Computed values

We ran WC on trigonal palladium platinum silver sulfide Pd₃PtAg₂S₆ (P3̄m1) and found that its volume is 18 Å³/atom.
We ran optB88-vdW+U on trigonal barium hafnium vanadium oxide BaHfV₂O₈ (P3̄m1) (+1% biaxial strain in the (10-10) plane) and found that its computed band gap is 3.3 eV.
When Na2TaNb5O16 (P1) is calculated with DFT-PBEsol (remark: doubtful: the cell isn't fully relaxed), the volume is 12 Å³/atom.
We ran SevenNet-l3i5 (machine-learned potential) on hexagonal C1 Sb1 Zr2 (P6₃/mmc) and found that its elastic constant C44 is 46.86 GPa, its Poisson's ratio (Hill average) is 0.341, its longitudinal speed of sound in a polycrystal is 5.301 km/s, its transverse speed of sound in a polycrystal is 2.607 km/s and its elastic Debye temperature is 330.9 K.
When rhombohedral As1 Cs1 F6 Rb2 (R3) is calculated with SevenNet-0 (machine-learned potential), the bulk modulus is 25 GPa.
When rhombohedral S1 Se2 Sn5 Te2 (R3m) (on the lattice of Pb5SSe2Te2) is calculated with DFT-r2SCAN (remark: without LO-TO splitting), the highest zone-center phonon frequency is 187 cm-1.
We ran DFT-r2SCAN on orthorhombic zirconium(IV) molybdate and found that its lowest optical phonon at the zone centre (negative if imaginary) is 31.40 cm⁻¹, its mean electronic relative permittivity is 3.462 and its long-wavelength refractive index (mean over directions) is 1.861.
When orthorhombic intermetallic TaPd₂ (Immm) (+2.4% biaxial strain in the (001) plane) is calculated with optPBE-vdW, the volume is 16 Å³/atom. As measured, unstrained TaPd2 (Immm) has a volume of 15.36 Å³/atom (diffraction).
We ran DFT-r2SCAN on tetragonal intermetallic Mg₂ZrRh₄In (P4/mmm) and found that its volume is 16 Å³/atom.
We ran optB88-vdW on hexagonal intermetallic SrAg₄Zn (P6̄m2) and found that its volume is 22 Å³/atom.
We ran DFT (LDA) on orthorhombic hafnium monosilicide (Pnma) (on the lattice of TiSi) and found that its density of states within about 0.2 eV of the Fermi level is 0.195 states/eV per atom.
We ran DFT-HSE06 on ScInN2 (P-4m2) (+1.5% uniaxial strain along [001]) and found that its computed smallest direct gap is 2.878 eV.
We ran DFT-r2SCAN on Sr2PtAl (R3m) and found that its density of states within about 0.2 eV of the Fermi level is 0.771 states/eV per atom and its mean Fermi velocity is 4.499 10⁵ m/s.
We ran DFT (LDA) on monoclinic Br4 Cs1 Hf1 I2 Rb1 (Cm) and found that its mean electronic relative permittivity is 3.661 and its long-wavelength refractive index (mean over directions) is 1.913.
We ran DFT-r2SCAN on orthorhombic intermetallic W₃V (Cmcm) (on the lattice of Nb3V) and found that its phonon-limited resistivity at 300 K is 7 μΩ cm.
When trigonal Hg2 Se1 Te3 Zn2 (P3m1) (-0.8% biaxial strain in the (10-10) plane) is calculated with HISS, the volume is 30 Å³/atom.
We ran DFT-r2SCAN on monoclinic Mg2 O1 S3 Sn1 (Cm) and found that its formation energy is -1.3 eV/atom.
When orthorhombic indium aluminum nitride InAl₂N₃ (Cmc2₁) is calculated with PET-OMAD-S (machine-learned potential), the formation energy is -1.0 eV/atom.
When rhombohedral vanadium nitride V₃N₂ (R3̄c) (on the lattice of Nb3N2) is calculated with DFT-PBEsol (remark: doubtful), the phonon-limited resistivity at 300 K is 166 μΩ cm.
When tetragonal hafnium titanate (I4̄m2) is calculated with DFT-r2SCAN (remark: doubtful: two programs disagree under PBEsol), the lowest optical phonon at the zone centre (negative if imaginary) is -129.8 cm⁻¹.
When tetragonal magnesium cadmium zinc sulfide MgCdZn₂S₄ (P4̄2m) (+2% biaxial strain in the (001) plane) is calculated with PET-OMAD-S (machine-learned potential) (remark: without LO-TO splitting), the highest zone-center phonon frequency is 343 cm-1.
When GeS2 (I-42d) (+3% biaxial strain in the (001) plane, other dimensions held) is calculated with PET-OMat-S (machine-learned potential) (remark: without LO-TO splitting), the highest zone-center phonon frequency is 374 cm-1.
When tetragonal Hf1 Se4 Si1 (I4₁/amd) is calculated with MACE-MPA-0 (machine-learned potential), the volume is 26 Å³/atom.
We ran DD-r2SCANH on Cs3LaY2S6 (Cm) and found that its computed band gap is 4.1 eV.
When cubic rubidium potassium sulfide RbKS (F4̄3m) is calculated with DFT-r2SCAN, the bulk modulus is 19 GPa.
We ran r2SCAN+rVV10 on rhombohedral cobalt silicide Co₃Si₂ (R3̄m) and found that its formation energy is -0.3 eV/atom.
We ran DFT-r2SCAN on tetragonal zirconium tungsten cobalt silicide ZrWCoSi₂ (I4̄m2) and found that its lattice constant a is 3.743 Å, its lattice constant c is 10.87 Å, its density is 8.509 g/cm³, its mean distance to the nearest neighbour is 2.477 Å, its shortest distance from Zr to its first shell of neighbours is 2.888 Å and its longest distance from Zr to its first shell of neighbours is 2.888 Å.
We ran DFT-HSE06 on orthorhombic nickel monogermanide (+1.6% biaxial strain in the (010) plane) (remark: doubtful: the k-mesh, or the interpolation on it, may be too coarse) and found that its density of states within about 0.2 eV of the Fermi level is 0.205 states/eV per atom and its mean in-plane stress, positive in tension is 1.779 GPa.
When MnGe2SeTe2 (P3m1) is calculated with rVV10 (remark: not the ground state), the elastic constant C11 is 71.98 GPa, the elastic constant C12 is 29.78 GPa, the elastic constant C13 is 17.98 GPa, the elastic constant C33 is 41.08 GPa, the elastic constant C44 is 0.65 GPa and the largest spin moment on one atom is 4.337 μB.
When monoclinic Br1 I1 Sr1 (C2/m) is calculated with BEEF-vdW, the volume is 46 Å³/atom.
When monoclinic yttrium scandium indium nitride Y₃Sc₂InN₆ (P2/m) is calculated with vdW-DF2, the computed band gap is 0.7 eV.
We ran HSEsol on tetragonal sodium copper tantalum sulfide Na₂CuTaS₄ (I4̄2m) and found that its volume is 24 Å³/atom.